DFT results

DFT (PBE) run on InAlPSb in R3m, (11-20) surface, 10.8 Å film finished: ionization energy = 5.00 eV
DFT (PBEsol) run on Zr3CN in R3c, S substituting for N, 1 in 6 finished: substitution energy = 0.81 eV
DFT (PBE) run on ScAlN2 in No. 12, neutral vacant Sc site (Va_Sc), biaxial ε_∥ = +1% in (11-20) ({110} in cubic indices), 36 atoms/cell finished: mean outward shift of the defect site's first shell of neighbours = 0.096 Å, largest shift of a host atom = 0.117 Å
PBE0 run on SnSi5 in No. 156, neutral vacant Si site (Va_Si) (site 5 of 5), 24 atoms per supercell (remark: doubtful) finished: net spin moment of the cell = 0.500 μB, largest spin moment on one atom = 0.102 μB
PBE+D3(BJ) run on ScNbS4 in P2/m, sheet, 3 layers finished: density of states within about 0.2 eV of the Fermi level = 0.119 states/eV per atom
DFT (PBEsol) run on rhombohedral BiFeO3 in R3c, neutral Bi vacancy, 30-atom cell finished: net spin moment of the cell = 0.998 μB, largest spin moment on one atom = 3.588 μB
revPBE+D3(BJ) run on Bi2BrCl2I3, ultrathin sheet (remark: doubtful) finished: ionization energy = 6.72 eV
PET-OMat-S (machine-learned potential) run on PtTe(10-10) in No. 194, 7.3 Å slab finished: surface energy = 0.27 J/m2
DFT (PBEsol) run on MgCd2ZnS4 in No. 156 finished: elastic constant C13 = 45.04 GPa, elastic constant C33 = 107.1 GPa, elastic constant C44 = 16.74 GPa, Poisson's ratio (Hill average) = 0.358, longitudinal speed of sound in a polycrystal = 4.696 km/s, transverse speed of sound in a polycrystal = 2.207 km/s
PET-OMat-S (machine-learned potential) run on wurtzite CdS(10-10) in No. 186, 18.1 Å slab finished: surface energy = 0.32 J/m2
HSE06@PBE run on WMoSe2S2 in No. 156, neutral vacant Se site (Va_Se) (site 3 of 4), 36 atoms per supercell finished: theoretical widest gap near the Fermi level = 0.932 eV, theoretical gap between filled and empty levels = 0.932 eV; vs expt.: WMoSe2S2 (alloy, P63/mmc): optical gap = 1.74 eV (nanostructure, UV-Vis absorbance)
MACE-MPA-0+D3(BJ) (machine-learned potential) run on InGaSSe in R3m, neutral S vacancy, 28-atom cell, from the pure elements finished: defect formation energy = 3.00 eV